Computed values

We ran DFT (PBEsol) on NbGa$_3$ [No. 139] and found that its E$_{form}$ is -0.38 eV per atom.
We ran SCAN on CuInSe2 [P-4m2] and found that its mean atomic volume is 24.4 Å³/atom. In the lab, CuInSe2 (I-42d) shows a volume of 24.29 Å³/atom (diffraction).
When ordered Mg$_{0.2}$Zn$_{0.8}$S$_{0.8}$Se$_{0.2}$ [No. 160] (uniaxial [0001] strain of +3%) is calculated with DFT (PBE), the hole effective mass m$_h$* harmonically averaged over directions is 0.571 m_e, the E$_{strain}$ is 6.046 meV/atom and the applied uniaxial stress (σ > 0 for tension) is 3.107 GPa.
When NbMoN2 [Pmm2] is calculated with RPBE, the mean atomic volume is 10.7 Å³/atom.
When GeAs$_2$S$_2$Te$_2$ [No. 44] (at a pressure of 4 GPa) is calculated with DFT-LDA, the calculated electronic band gap is 0.00 eV.
We ran DFT (PBEsol) on Sr$_3$AsSb [No. 221] (at a pressure of 1.5 GPa) (remark: doubtful: the gap is so narrow that the bands may be inverted) and found that its hole effective mass m$_h$* harmonically averaged over directions is 0.071 m_e.
When HfZrSnS$_6$ [No. 156] is calculated with PET-OMat-S+D3(BJ) (machine-learned potential), the elastic tensor component C$_{44}$ is 12.48 GPa and the polycrystalline Poisson's ratio ν (Hill average) is 0.233.
When MgBe$_2$P$_2$ [No. 164] (in the MgBe$_2$As$_2$ lattice) is calculated with PET-OMat-S (machine-learned potential), the lowest zone-center optical phonon frequency (negative if imaginary) is 130.0 cm⁻¹.
We ran SevenNet-0 (machine-learned potential) on Pb3ZrHf2O9 [Cmmm] (remark: without LO-TO splitting) and found that its ω$_{max}$(Γ) is 773 cm⁻¹.
When Ba$_3$ZrTi$_2$O$_9$ [No. 99] (at a pressure of 5 GPa) is calculated with DFT (PBEsol), the change in cell volume is -2.843 %.
When monoclinic zirconium oxide (+2% equibiaxial strain in (001), other strain components zero) is calculated with DFT (PBEsol) (remark: doubtful), the hole effective mass m$_h$* harmonically averaged over directions is 2.431 m_e.
When ordered Ge$_{0.2}$Si$_{0.8}$C [No. 156] (in the SnSi$_4$C$_5$ lattice) is calculated with HSE06@PBE, the calculated electronic band gap is 2.48 eV.
When cadmium indium selenide (CdIn$_2$Se$_4$) [No. 121] is calculated with DFT (PBE), the mean atomic volume is 29.9 Å³/atom.
When AgCu5Sb2 [Amm2] (+2% biaxial strain in the (001) plane) is calculated with DFT (PBE), the N(E) within ~0.2 eV of E$_F$ is 0.263 states/eV per atom, the E$_{strain}$ is 2.959 meV/atom and the half-trace of the in-plane stress tensor (compression negative) is 1.423 GPa.
When Sc2VS4Cl2 [I4/mmm] is calculated with DFT-LDA, the largest on-site spin moment is 1.438 μB.
We ran r2SCAN meta-GGA on Na$_2$Li$_3$VO$_5$ [No. 15] and found that its largest on-site spin moment is 0.000 μB.
We ran r2SCAN meta-GGA on La$_2$YLuO$_6$ [No. 156] and found that its calculated minimum direct energy gap is 4.657 eV.
We ran PBE+D3(BJ) on ZnSnN2 [P-6m2] and found that its N(E) within ~0.2 eV of E$_F$ is 0.266 states/eV per atom.
We ran DFT-LDA on YSc$_2$InN$_4$ [No. 119] (uniaxial [001] strain of -3%) and found that its calculated electronic band gap is 0.45 eV.
When W2Mo2S3Se5 [P3m1] is calculated with HSE03, the calculated minimum direct energy gap is 1.247 eV.
We ran DFT (PBE) on CeAsS [No. 129] and found that its magnetic moment is 0.22 μ_B/atom.
We ran rSCAN on Pt$_3$Pd$_3$GeSi$_2$ [No. 38] ((001) in-plane biaxial strain of +2.4%) and found that its N(E) within ~0.2 eV of E$_F$ is 0.202 states/eV per atom, its E$_{strain}$ is 5.747 meV/atom and its half-trace of the in-plane stress tensor (compression negative) is 2.004 GPa.
When ordered Mg$_{0.5}$Cd$_{0.25}$Zn$_{0.25}$O [No. 8] is calculated with PBE+D3 (remark: doubtful: it includes the strain energy of another functional's geometry), the total energy with respect to the P4/mmm-ordered phase is -35.01 meV/atom.
When KNaO [No. 216] is calculated with DFT (PBE), the E$_{form}$ is -1.03 eV per atom.
When ordered Ta$_{0.5}$Nb$_{0.5}$C [No. 187] ((0001) in-plane biaxial strain of -1.5%) is calculated with WC, the N(E) within ~0.2 eV of E$_F$ is 0.800 states/eV per atom, the E$_{strain}$ is 11.31 meV/atom and the half-trace of the in-plane stress tensor (compression negative) is -10.12 GPa.
When a sheet of CoI2 (on the lattice of FeI2) is calculated with DFT (PBEsol), the average nearest-neighbour interatomic distance is 2.655 Å, the z$_{max}$ − z$_{min}$ of the atomic positions is 2.789 Å and the ⟨d$_{NN}$⟩ (Co site, 6-fold coordination) is 2.655 Å.
When Mn3Co3Ni2N2 [Pmmm] is calculated with PET-OMat-S (machine-learned potential), the E$_{form}$ is -0.12 eV per atom.
We ran WC on a sheet of GeS and found that its electron affinity (EA) is 3.44 eV.
When LiCaGa [No. 187] (in the LiCaSn lattice) is calculated with r2SCAN meta-GGA (remark: doubtful), the N(E) within ~0.2 eV of E$_F$ is 0.747 states/eV per atom.
When Fe6CoPt [P4/mmm] (-3.6% uniaxial strain along [110], other dimensions held) is calculated with SevenNet-l3i5 (machine-learned potential), the E$_{strain}$ is 14.85 meV/atom and the applied uniaxial stress (σ > 0 for tension) is -10.94 GPa.
When TiMoN2 [P-3m1] (on the lattice of HfMoN2) is calculated with WC, the Fermi velocity averaged over the Fermi surface is 3.408 10⁵ m/s.
We ran DFT (PBE) on TiNbB$_2$ [No. 123] and found that its E$_{form}$ is -0.50 eV per atom.